crystal & symmetry & method & remark & result & expt. \\
\hline
AlCa2Li & Fm-3m & GGA-PBE & - & density of states within about 0.2 eV of the Fermi level 0.634 states/eV per atom; mean Fermi velocity 3.506 10⁵ m/s & - \\
titanium dioxide & P4_2/nmc & GGA-PBE & - & volume 10.2 Å³/atom & TiO2 (P42/mnm): volume = 10.38 Å³/atom (diffraction) \\
NASICON-type Sn2RbP3O12 & - & GGA-PBEsol & doubtful & hole mass (harmonic mean over directions) 6.431 m_e & - \\
ordered Cd0.75Hg0.25S0.25Te0.75 & P3m1 & PET-OMat-S (machine-learned potential) & - & bulk modulus 37 GPa & - \\